r2SCAN+SOC predicts that hexagonal C3 Nb1 Si2 (P6<sub>3</sub>mc, hexagonal) has a volume per atom of 12 Å^3/atom.
PBEsol predicts that hexagonal BaTe (barium telluride) (P6<sub>3</sub>/mmc, hexagonal) (at 1.5 GPa) has a volume per atom of 41 Å^3/atom. Measurements on BaTe (Fm-3m) at ambient pressure find a volume of 42.62 Å³/atom (diffraction).
optB88-vdW predicts that monoclinic Cd2 Cs2 Li2 Se1 Te3 (C2, monoclinic) has a volume per atom of 33 Å^3/atom.
PET-OMAD-S (machine-learned potential) gives trigonal YAgTe<sub>2</sub> (yttrium silver telluride) (P3m1, trigonal) a volume per atom of 31 Å^3/atom.